Within PBEsol, iron cobalt nickel boride (FeCo2NiB4) in #6 (+2% isotropic strain within the (010) plane) is found to have an average DOS within approximately ±0.2 eV of the Fermi level of 0.340 states/eV per atom. Within PBE, intermetallic AuCu3Sn4 in #12 is found to have a mean atomic volume of 20.5 Å³/atom. lead zirconium hafnium oxide (Pb2ZrHfO6) in #123 was studied in HSE06, where its calculated E_g equals 3.51 eV. Within PBE, AuCsBr2Cl in #8 is found to have a mean atomic volume of 36.0 Å³/atom. In5Cl9 in R-3c (at 1.5 GPa) was studied in PBEsol, where its ΔV/V equals -7.442 %. intermetallic InRuSn4 in #140 was studied in PBE (remark: without LO-TO splitting), where its ω_max(Γ) equals 157 cm⁻¹. Within PET-MAD-S 1.6 (machine-learned potential), Re2S3Se in #6 (remark: doubtful: it includes the strain energy of another functional's geometry) is found to have a heat of formation of -0.38 eV per atom. GaIn3Te2Se2 in #156 (-4.5% uniaxial strain parallel to [1-100]) was studied in PET-OMAD-S+D3(BJ) (machine-learned potential), where its E(ε) − E(0) equals 9.722 meV/atom and its applied uniaxial stress (σ > 0 for tension) equals -2.394 GPa. aluminum antimonide (AlSb) in #216 was studied in r2SCAN, where its mean atomic volume equals 29.4 Å³/atom. Measurements on it find a volume of 28.86 Å³/atom (diffraction). A sheet of AlGa5Se6 (+0.75% biaxial strain in its plane) was studied in HSE06@PBE, where its calculated E_g equals 2.53 eV. Ge5Si3 in #156 (+1.5% isotropic strain within the (0001) plane) was studied in PBE, where its unit cell dimension a equals 4.037 Å, its unit-cell edge length c equals 13.00 Å, its D_calc equals 4.049 g/cm³, its avg. NN distance r_NN equals 2.436 Å, its minimum first-shell coordination distance d_min of Si equals 2.418 Å and its longest Si bond length in the first coordination shell equals 2.460 Å. calcite CaCO3 in #167 (+2.25% [1-100]/[0001] shear strain) was studied in LAK, where its E(ε) − E(0) equals 0.820 meV/atom and its shear stress component equals 0.897 GPa.